Computed values

[DFT-PBEsol] MoCoNi₂ (001) (space group Cmcm), 4.1 Å film: surface energy = 2.52 J/m2
[PBEsol+DMFT] MgTiIrAl (110) (space group F-43m), 4.4 Å film: calculated band gap = 0.00 eV
[DFT-r2SCAN] ZrAuAl (space group F-43m): longitudinal speed of sound in a polycrystal = 4.971 km/s, transverse speed of sound in a polycrystal = 2.674 km/s, elastic Debye temperature = 323.4 K
[LAK] B1 potassium chloride: volume = 30.2 Å³/atom; vs lab value: volume 30.94 Å³/atom (diffraction)
[DFT-HSE06] TiAl3-type Pd₃In (space group I4/mmm), Ca substitutional on Pd (Ca_Pd) (site 2 of 2), 1 in 24: density of states within about 0.4 eV of the Fermi level = 0.271 states/eV per atom
[DFT-HSE06] CoSn₄ (110) (space group I4₁/acd), 8.7 Å film: density of states within about 0.2 eV of the Fermi level = 0.294 states/eV per atom
[HSE03] CaZn₃F₈ (space group Cm): calculated widest gap near the Fermi level = 6.063 eV, calculated gap between filled and empty levels = 6.063 eV
[DFT-HSE06] Sn₂GeSiO₈ (100) (space group Imm2), 9.7 Å film: surface energy = 0.97 J/m2
[DFT-r2SCAN] NbMoAs4 (space group P2/m): density = 7.687 g/cm³, mean distance to the nearest neighbour = 2.581 Å, lattice constant a = 7.782 Å, lattice constant b = 3.375 Å, lattice constant c = 8.669 Å, β of the conventional cell = 112.0 °
[WC] Pd₇Ag (space group Fm-3m): density of states within about 0.4 eV of the Fermi level = 1.407 states/eV per atom
[DFT-r2SCAN] LuScNb₂O₈ (space group P2): volume = 12.0 Å³/atom
[mBEEF] BaMgCuAs₂ (100) (space group I-4m2), 8.4 Å film: density of states within about 0.2 eV of the Fermi level = 0.236 states/eV per atom
[DFT-PBEsol] Co₃Cu (110) (space group P4/mmm), 7.0 Å film: surface energy = 2.59 J/m2
[DFT-PBEsol] Au₅Ag₆Sn (space group Immm): density of states within about 0.4 eV of the Fermi level = 0.286 states/eV per atom
[DFT-PBEsol] UPdIn (space group P-62m): density of states within about 0.4 eV of the Fermi level = 2.234 states/eV per atom, spin polarisation near the Fermi level = 72.68 %, largest spin moment on one atom = 2.039 μB; vs lab value: ordered moment 1.5 μB (for U)
[DFT-HSE06] dizirconium silicide (space group I4/mcm), Li substitutional on Si (Li_Si), 1 in 8: density of states within about 0.4 eV of the Fermi level = 0.494 states/eV per atom